First-principles data

Ir substituting for Ge in chalcopyrite ZnGeP2 (I-42d) (1 in 8) was studied in HSE06, where its calculated gap between filled and empty levels equals 0.000 eV.
Within r2SCAN, the Ti(Sc) defect in pyrochlore Sc2Mn2O7 (substituted fraction x = 1/8) is found to have a lattice constant a of 9.600 Å, a mean distance from the doped site to its 8 nearest neighbours of 2.253 Å and a change in volume per atom of 0.732 %.
Sb substituting for Se (next to 3 Mo) in WMoS2Se2 (P3m1) (1 in 8) was studied in r2SCAN+D3(BJ) (remark: doubtful: the moment doesn't fit the electron count, so bands are partly filled on this k-mesh), where its net spin moment of the cell equals 0.813 μB and its largest spin moment on one atom equals 0.111 μB.
The Br(Se) defect (4-fold site) in CaCr2Se4 (#10) (substituted fraction x = 1/16) was studied in r2SCAN, where its lattice constant a equals 6.450 Å, its lattice constant b equals 3.795 Å, its lattice constant c equals 7.012 Å, its mean distance from the doped site to its 4 nearest neighbours equals 2.777 Å and its change in volume per atom equals 1.604 %.
The Ni(Pt) defect (next to 10 Pt and 2 Sc) in ScPt7 (#225) (substituted fraction x = 1/28) was studied in r2SCAN, where its density of states within about 0.4 eV of the Fermi level equals 0.926 states/eV per atom.
The V(Cu)^0 defect in H4CuBO4Cl (#85) (44-atom supercell) was studied in PBEsol+DMFT, where its largest lasting moment of a d shell in the paramagnet equals 1.189 μB and its largest instantaneous moment of a d shell equals 1.455 μB.
Within HSE06, the Ga(Ge) defect (site 4 of 4) in SnGe2Te3 (#8) (substituted fraction x = 1/12) is found to have a calculated widest gap near the Fermi level of 0.553 eV and a calculated gap between filled and empty levels of 0.000 eV.
Within r2SCAN, alpha-Ti (P63/mmc) is found to have a density of states within about 0.4 eV of the Fermi level of 1.138 states/eV per atom.
Within r2SCAN+SOC, vanadium replacing silver in L12 Pt3Ag (substituted fraction x = 1/8) (remark: doubtful) is found to have a substitution energy of -2.4 eV.
Within PBEsol, the Ta(W)^0 defect in Ta3W2 (#139) (25-atom supercell) is found to have a density of states within about 0.4 eV of the Fermi level of 0.926 states/eV per atom.
The (110) surface of BeCdSe2 (#26) (film thickness 13.5 Å) was studied in PET-OMat-S (machine-learned potential), where its surface energy equals 0.2 J/m2.
The Ge(Al) defect in chalcopyrite copper aluminium disulphide (substituted fraction x = 1/8) was studied in r2SCAN, where its lattice constant a equals 5.314 Å, its lattice constant c equals 10.54 Å, its mean distance from the doped site to its 4 nearest neighbours equals 2.415 Å and its change in volume per atom equals 1.310 %.
Within PET-OMat-S (machine-learned potential), Pt7Ag6 (#166) is found to have an elastic constant C44 of 15.99 GPa, a Poisson's ratio (Hill average) of 0.393, a longitudinal speed of sound in a polycrystal of 3.546 km/s, a transverse speed of sound in a polycrystal of 1.489 km/s and an elastic Debye temperature of 193.2 K.
A sheet of 1T-hafnium(IV) sulfide (#164) (number of layers: 3) was studied in r2SCAN+D3(BJ), where its electron affinity equals 5.1 eV.
Au8Ag3Ga2 (Cmmm) was studied in r2SCAN, where its formation energy equals -0.1 eV/atom.
Within PBEsol, a (110) film of Fe4PtNi (thickness t ≈ 8 Å (ordered-cell indices)) is found to have a work function of 5.0 eV.
The (10-10) surface of BaMnP2S8 (#147) (film thickness 10.0 Å) was studied in r2SCAN, where its electron affinity equals 5.3 eV.
TaTi2SnS8 (#10) was studied in BEEF-vdW, where its density of states within about 0.4 eV of the Fermi level equals 0.367 states/eV per atom.
The (11-20) surface of CsMnBiCl6 (P312) (3.4 Å film) was studied in r2SCAN, where its surface energy equals 0.2 J/m2.
Within HLE17, the (110) surface of MnRhPtAl (F-43m) (4.3 Å film) is found to have a work function of 5.1 eV.
Zn substituting for In in BaCu3InS4 (Ama2) (1 in 4) was studied in r2SCAN+SOC (remark: doubtful: it includes the strain energy of another functional's geometry), where its substitution energy equals 0.1 eV.
The V(Ga)^0 defect (site 1 of 4) in Ga2AlAs3 (#156) (36-atom supercell) was studied in PBEsol, where its net spin moment of the cell equals 1 μB and its largest spin moment on one atom equals 0.099 μB.
The V(Br)^0 defect (site 1 of 2) in Cs2AsBr5 (#107) (32-atom supercell) was studied in PBEsol, where its net spin moment of the cell equals 1 μB and its largest spin moment on one atom equals 0.500 μB.
Within PBEsol, the (100) surface of SrPt2CuGa (#119) (film thickness 4.2 Å) is found to have a density of states within about 0.2 eV of the Fermi level of 0.426 states/eV per atom.
Within CAM-B3LYP, 3C-carborundum is found to have a calculated widest gap near the Fermi level of 5.396 eV and a calculated gap between filled and empty levels of 5.396 eV. As measured, it has a band gap of 2.2 eV (3C, 298 K).
The (010) surface of La3NiSi3 (Imm2) (4.3 Å film) was studied in PBEsol, where its work function equals 2.9 eV.
The (110) surface of BaAu2InSn (#129) (film thickness 4.9 Å) was studied in HSE06 (remark: doubtful: it includes the strain energy of another functional's geometry), where its surface energy equals 0.6 J/m2.
Within HSEsol+SOC, the (001) surface of hafnium(IV) oxide (HfO2) (#60) (film thickness 10.4 Å) is found to have a calculated smallest direct gap of 5.132 eV. Measurements on bulk HfO2 (monoclinic, P21/c) find a smallest direct gap of 5.61 eV (powder, 300 K, diffuse reflectance).
Within PBEsol, Mg5SSe4 (#71) is found to have a transverse speed of sound in a polycrystal of 3.406 km/s and an elastic Debye temperature of 415.7 K.
A (010) film of BaZnP (ca. 12 Å thick, in the ordered crystal's own setting, outermost Zn sites occupied by Cd) was studied in HSE06, where its calculated smallest direct gap equals 0.780 eV.
manganese aluminum (MnAl) (#141) was studied in AM05, where its density of states within about 0.2 eV of the Fermi level equals 0.692 states/eV per atom, its mean Fermi velocity equals 3.234 10⁵ m/s, its spin polarisation near the Fermi level equals -7.12 % and its largest spin moment on one atom equals 2.658 μB. In experiments on MnAl (τ, P4/mmm), the ordered moment is 1.94 μB (for Mn).
Within MACE-MPA-0 (machine-learned potential), the V(N)^0 defect (next to 2 Co) in Ca2CoCuN2 (#47) (24-atom supercell, elemental reference states) is found to have a formation energy of 3.5 eV.